Simulation summary

Compound & Symmetry & System & Theory & Remark & Result & lab value \\
\hline
zirconium triselenide & P2$_{1}$/m & Pt incorporated on the Zr sublattice, Pt doping level: 12.5% & HSE06 & - & calculated largest eigenvalue gap in the neighborhood of the Fermi level 0.908 eV; calculated energy gap between occupied and unoccupied states 0.908 eV & undoped ZrSe3 (ZrSe3 type, P21/m): optical gap = 1.2 eV (optical absorption) \\
Ga$_{6}$In$_{2}$Se$_{7}$S & P3m1 & neutral Ga-on-In antisite defect (site 1 of 2), 48-atom supercell & HISS & - & calculated largest eigenvalue gap in the neighborhood of the Fermi level 1.946 eV; calculated energy gap between occupied and unoccupied states 1.946 eV & - \\
Zn$_{3}$HgCd$_{4}$Se$_{8}$ & P3m1 & As incorporated on the Se sublattice (site 4 of 8), 1/24 substitution & HSE06 & doubtful: a missing or small moment may come from starting with too little spin, or none & calculated largest eigenvalue gap in the neighborhood of the Fermi level 1.053 eV; total spin moment m$_{s}$ of the cell 0.000 μ_B; maximum site-projected spin moment 0.001 μ_B & - \\
zinc aluminate spinel & Fd$\bar{3}$m & vanadium incorporated on the Zn sublattice, 1/8 substitution & HSE06 & - & calculated largest eigenvalue gap in the neighborhood of the Fermi level 3.147 eV; total spin moment m$_{s}$ of the cell 3 μ_B; maximum site-projected spin moment 2.602 μ_B & - \\
LiNbO3-type zinc tin trioxide & - & - & HSE06 & - & calculated largest eigenvalue gap in the neighborhood of the Fermi level 3.087 eV; calculated energy gap between occupied and unoccupied states 3.087 eV & band gap = 3.4 eV \\
YLi$_{3}$As$_{2}$ & C2/m & - & DD-RSH-CAM+SOC & - & calculated largest eigenvalue gap in the neighborhood of the Fermi level 0.557 eV; calculated energy gap between occupied and unoccupied states 0.557 eV & - \\
lutetium disilicate & P4$_{1}$2$_{1}$2 & neutral missing O atom (site 2 of 4), 44-atom supercell & DD-RSH-CAM & - & calculated largest eigenvalue gap in the neighborhood of the Fermi level 5.476 eV; calculated energy gap between occupied and unoccupied states 5.476 eV & undoped Lu2Si2O7 (C2/m): optical gap = 7.15 eV (10 K, exciton peak in synchrotron VUV luminescence excitation) \\
Zr$_{2}$Se$_{3}$Te & - & 2D sheet & HSE06 & - & calculated largest eigenvalue gap in the neighborhood of the Fermi level 0.584 eV; calculated energy gap between occupied and unoccupied states 0.584 eV & - \\